Calculated properties

Within BLYP, Ti3BC3 in P4/mmm is found to have a V/N of 10.4 Å³/atom. Pd1 Pt2 Sc2 Zr1 in C2/c was studied in DFT-r2SCAN, where its V/N equals 18.7 Å³/atom. Within DFT-HSE06, L12 Cu3Ag in Pm-3m is found to have a V/N of 13.5 Å³/atom. HfSn2O6 in P-31m was studied in N12, where its V/N equals 11.9 Å³/atom. Al2 C1 N1 Sc4 in P-3m1 was studied in DFT-PBEsol, where its V/N equals 16.5 Å³/atom. Ge1 P1 Sb1 Zn1 in Cc was studied in DFT-r2SCAN, where its V/N equals 23.8 Å³/atom. Ag4 Br5 Na1 in I4/mmm was studied in DFT-HSE06, where its V/N equals 25.1 Å³/atom. Within DFT-r2SCAN, Ga1 Hg3 Sr1 in I4mm is found to have a V/N of 25.4 Å³/atom. Co4 Fe1 Ti3 in Im-3m was studied in vdW-DF-cx, where its V/N equals 12.1 Å³/atom. Ag1 V1 in P4/nmm (at a pressure of 16 GPa) was studied in CHGNet 0.3.0 (machine-learned potential) (remark: doubtful: it relaxed to a cell whose proportions differ from the given one's by over 8%), where its V/N equals 14.2 Å³/atom. Within DFT-PBEsol, SrZnC2O6 in R-3 (+0.75% biaxial strain in the (10-10) plane) is found to have a V/N of 11.6 Å³/atom. Within AFQMC, cubic GaSb is found to have a V/N of 28.1 Å³/atom. Within DFT-PBEsol, O1 P2 Zr2 in C2/m ((100) biaxial strain, ε = -2%) is found to have a V/N of 17.6 Å³/atom. Within SevenNet-0 (machine-learned potential), Cd2 Co2 Ge1 in P-3m1 is found to have a V/N of 16.4 Å³/atom. Cu2 Mg1 Se4 Si1 in I-42m was studied in HISS, where its V/N equals 22.0 Å³/atom. When Cu2 Mg1 Se4 Si1 (Pmn21) is measured, the volume is 21.98 Å³/atom (293 K, diffraction). Within r2SCAN+D3(BJ), 1T-NbTe2 ([11-20] axis strained uniaxially by +2.25%) is found to have a V/N of 27.2 Å³/atom. Measurements on unstrained NbTe2 (C2/m) find a volume of 26.20 Å³/atom (diffraction). Within DFT-PBEsol, Ca3 Hf2 N6 Zr1 in C2/m is found to have a V/N of 12.8 Å³/atom. Within BEEF-vdW, TaRhPtZn in I-4m2 is found to have a V/N of 15.4 Å³/atom. Nb1 Ru1 V1 W1 in F-43m was studied in OFR2, where its V/N equals 14.9 Å³/atom. Mg4RhAg in P4/mmm was studied in DFT-PBEsol, where its V/N equals 17.8 Å³/atom. Within vdW-DF-C09, Al5 As1 P2 Sb2 in P1 is found to have a V/N of 24.7 Å³/atom. P1 Sr2 in R-3m was studied in HSE06+D3(BJ), where its V/N equals 39.7 Å³/atom. Ca5 Nb1 O6 in C2/m ([100] axis strained uniaxially by -1.2%) was studied in PET-OMat-S (machine-learned potential), where its V/N equals 13.5 Å³/atom. O4 Ru1 in C2/c (at a pressure of 3 GPa) was studied in DFT (LDA), where its V/N equals 12.0 Å³/atom.